Simulation summary

Li2Mn3C2 (Pbam)
functional: DFT (PBE)
volume: 9 Å³ per atom

ordered CdSe0.5Te0.5 (Cm), -1% equibiaxial strain in (001)
functional: DFT (PBEsol)
volume: 31 Å³ per atom

Al3B5N8 (Cm), uniaxially strained by +1% along [100]
functional: DFT (PBEsol)
volume: 8 Å³ per atom

Ca2SnO4 (Pbam)
functional: rigid-ion Morse (force field)
volume: 13 Å³ per atom
experimental value: volume = 13.02 Å³/atom (diffraction)

MgAgCu (Imma), -2% uniaxial strain along [010]
functional: DFT (PBEsol)
volume: 16 Å³ per atom

ordered InP0.25As0.75 (Amm2)
functional: PET-OMat-S (machine-learned potential)
volume: 29 Å³ per atom

PbHg4S5 (Imm2), -2% equibiaxial strain in (100)
functional: DFT-LDA
volume: 25 Å³ per atom

GeSi13 (R3)
functional: GFN1-xTB (tight binding)
volume: 22 Å³ per atom

LiCu2 (P-3m1)
functional: r2SCAN meta-GGA
volume: 12 Å³ per atom

Sr4Ni3F14 (P-62m)
functional: PBE+U
volume: 14 Å³ per atom

33R-SiC (R3m), uniaxially strained by +1.6% along [0001]
functional: PET-OMAD-S+D3(BJ) (machine-learned potential)
volume: 10 Å³ per atom
experimental value: unstrained SiC (P3m1): volume = 10.33 Å³/atom (diffraction)

VNbO4 (Cmmm)
functional: PET-OMat-S (machine-learned potential)
volume: 12 Å³ per atom